DFT results

With DFT-HSE06, we obtain for theta-copper dialuminide a lattice parameter along the a axis of 6.090 Å and a c of 4.764 Å. Measurements on it find a = 6.052, c = 4.87 Å (tetragonal).

Calculations on AlB2-type vanadium diboride with DFT-HSE06 yield a mean atomic volume of 7.6 Å^3/atom. When it is measured, the volume is 7.82 Å³/atom (diffraction).

Calculations on rubidium lead chloride (RbPb2Cl5) (P21/c) with PBE0 yield a mean atomic volume of 29.5 Å^3/atom.

With RPBE, we obtain for GdNO5H2 (P21) (remark: it relaxed far from the starting structure; in its own antiferromagnetic order) a net magnetization of 0.00 μB/atom.

Calculations on α-beryllium hydride (Ibam) with r²SCAN0 yield a stiffness matrix element C33 of 97.2 GPa, a stiffness matrix element C44 of 34.1 GPa and a stiffness matrix element C66 of 25.6 GPa.

Calculations on skutterudite CoAs3 (Im-3) with optB86b-vdW yield a mean atomic volume of 17.3 Å^3/atom. In the lab, CoAs3 (Im-3) shows a volume of 17.20 Å³/atom (diffraction).

Calculations on TlInP2Se6 (P-1) with LAK yield a calculated E_gap of 1.95 eV.

Calculations on TlBiTe2 (R-3m) with B3LYP yield a calculated smallest direct band-gap energy Eg,dir of 1.34 eV.